Calculated properties

As measured, SrS (Fm-3m) has a band gap of 4.32 eV (an indirect gap, at an unstated temperature). Within DFT-HSE06, B1 SrS is found to have a theoretical band gap E_g of 3.5 eV.

Within DFT-HSE06, Ba3CoO5 in P4/ncc is found to have a theoretical band gap E_g of 2.2 eV.

Mn5PdS8 in C2/m was studied in DFT-HSE06, where its theoretical band gap E_g equals 0.0 eV.

GdZnGa3 in Pm-3m was studied in r²SCAN+rVV10, where its theoretical band gap E_g equals 0.0 eV.

Within DD-RSH-CAM with spin-orbit coupling, MgHgTe2 in I-42d is found to have a theoretical band gap E_g of 1.7 eV.

Within DFT-r2SCAN, La2In3Sn3 in Pmmm is found to have a theoretical band gap E_g of 0.0 eV.

Within DFT-HSE06, Ag2SnTe2S in Cmc21 is found to have a theoretical band gap E_g of 0.6 eV.

Within G0W0 with spin-orbit coupling, ZnInPS in R3m is found to have a theoretical band gap E_g of 1.8 eV.

Ca2CdN2 in I4/mmm was studied in DFT-r2SCAN, where its theoretical band gap E_g equals 0.3 eV.

When Cu2MgSnS4 (I-42m) is measured, the band gap is 1.6 eV. Within TASK, Cu2MgSnS4 in I-42m is found to have a theoretical band gap E_g of 1.1 eV.

Experimentally, TlInS2 (layered, C2/c) has a band gap of 2.28 eV (fundamental absorption edge). Within DFT-HSE06, TlInS2-III is found to have a theoretical band gap E_g of 0.9 eV.

Al4CO4 in Cmc2_1 was studied in DFT-r2SCAN, where its theoretical band gap E_g equals 4.3 eV.